Simulation summary

According to PBEsol+U, Ag2HgSiSTe3 in Cm has a V/N of 28.1 Å³ per atom.
At the PBEsol+U level, ramsdellite titanium dioxide in #62 (at 5 gigapascals) shows a V/N of 11.0 Å³ per atom. Experimentally, TiO2 (Pnma) at ambient pressure has a volume of 11.43 Å³/atom (diffraction).
According to GGA-PBEsol, monoclinic K4H2ClBr in #10 (at 6 gigapascals) has a V/N of 21.6 Å³ per atom.
According to rMS-RPBEl, tetragonal Mg2CdZnTe4 in #115 (at 6 gigapascals) has a V/N of 29.7 Å³ per atom.